* Mo₂C in I4/mcm: DFT (r2SCAN) density 9.633 g/cm^3, mean nearest-neighbour distance 2.315 angstrom, cell length a 5.245 angstrom, c-axis lattice parameter 5.110 angstrom, ⟨d_NN⟩ (C site, 10-fold coordination) 2.363 angstrom [measured: Mo2C (hexagonal, P63/mmc): density = 8.9 g/cm³]
* C20H14N2S6 in P21/c: HSE06+D3(BJ) volume per atom 12 Å³ per atom [measured: volume = 12.11 Å³/atom (271 K, diffraction)]
* AlPd₇ in P1̄: DFT-PBEsol electronic density of states near the Fermi level (within about 0.2 eV) 1.217 states/eV per atom
* 2H-Si: DFT (r2SCAN) theoretical band gap E_g 0.6 eV [measured: band gap = 1.2 eV (4-layer polytype, optical transmission)]
* Pd₄Mo in I4/m: MACE-MPA-0 (machine-learned potential) E_form -0.1 eV per atom
* ScAgSe2 in P-3m1, +1.5% biaxial strain in the (10-10) plane: HSE12 theoretical band gap E_g 1.8 eV
* ReSTe in F-43m: PET-OMAD-S (machine-learned potential) volume per atom 21 Å³ per atom [measured: volume = 21.11 Å³/atom (296 K, diffraction)]
* In₆TeSe₂S₃ in P3m1, -3% uniaxial strain along [11-20]: rev-vdW-DF2 strain energy E_s 4.790 meV per atom, stress along the uniaxial loading direction (positive for tension) -1.755 GPa
* Zn₂BaAs₂ in P3̄m1: optB88-vdW volume per atom 25 Å³ per atom [measured: Zn2BaAs2 (Pnma): volume = 23.19 Å³/atom (diffraction)]
* GaTlZnSe₂Te₂ in C2, on the lattice of ZnInGaSe2Te2: DFT-PBEsol modulus of rigidity (Hill average) 18.06 GPa, Hill-averaged Young's modulus 46.30 GPa, Poisson's ratio (Voigt–Reuss–Hill average) 0.282, speed of sound (longitudinal, polycrystalline) 3.075 km/s, polycrystalline shear wave velocity 1.696 km/s
* NbKS₂ in P6̄m2: hybrid DFT (HSE06) cell length a 3.437 angstrom, c-axis lattice parameter 7.763 angstrom, density 4.100 g/cm^3, mean nearest-neighbour distance 2.648 angstrom
* CuCoRu₆ in Pm3̄: DFT (r2SCAN) electronic density of states near the Fermi level (within about 0.2 eV) 1.284 states/eV per atom, electron spin polarization in an energy window around E_F 7.45 %, max. atomic spin moment m_s 1.887 μ_B
* Al₅Ti₄Ru in P4/mmm: hybrid DFT (HSE06) bulk modulus B 130 GPa
* Ni₄Pt₂Fe in C2/m: hybrid DFT (HSE06) magnetization M 1.1 Bohr magnetons per atom
* Ge₂SeTe, isolated sheet, +1.5% biaxial strain in its plane: GW (G₀W₀@r2SCAN) theoretical smallest direct gap 1.326 eV
* Li7Mn5O12 in P2/m, -3% biaxial strain in the (100) plane: DFT-PBEsol largest Mn–ligand distance in the first coordination shell 1.952 angstrom, ε_⊥ (normal to the (100) plane) 1.632 %